First-principles data

[PBE+D3(BJ)] orthorhombic W3MoS8 [Pmm2], ε_biax = -0.5% in the (010) plane: calculated band gap = 0.83 eV [lab value: Mo0.25W0.75S2 (alloy, P63/mmc): optical gap = 1.9 eV (1 layer, reflectance contrast at room temperature)]
[GGA-PBE] cubic TaRu2 [Fd-3m]: density of states N(E) averaged over approximately E_F ± 0.2 eV = 1.239 states/eV per atom
[PET-OMat-S (machine-learned potential)] cubic titanium monocarbide, under 4 GPa pressure (remark: without LO-TO splitting): ω_max(Γ) = 485 cm^-1
[DFT-LDA] alpha-cristobalite-like CO2 [P41212], -1.2% biaxial strain in the (001) plane: average electronic part of the relative permittivity = 3.312, direction-averaged n(0) = 1.820, birefringence (n_e − n_o) = 0.019 [lab value: unstrained CO2 (solid, Pa-3): refractive index = 1.41 (at 589 nm)]
[PET-OMat-S (machine-learned potential)] trigonal Ta2Nb2CN3 [P3m1], ε_biax = +0.5% in the (0001) plane: cell volume per atom = 11.0 Å³/atom
[r2SCAN meta-GGA] cuprite dicopper oxide: calculated band gap = 0.77 eV [lab value: band gap = 2.1 eV (cuprite)]
[GFN1-xTB (tight binding)] cubic titania [Fd-3m], ε_biax = +1.2% in the (001) plane (remark: doubtful): directionally averaged hole effective mass (harmonic mean) = 2.286 m0 [lab value: unstrained TiO2 (anatase, I41/amd): hole mass = 0.8 m_e (298 K)]
[DFT-LDA] tetragonal Cs2ClBr [P4/mmm], ε_biax = +1.2% in the (001) plane: cell volume per atom = 34.4 Å³/atom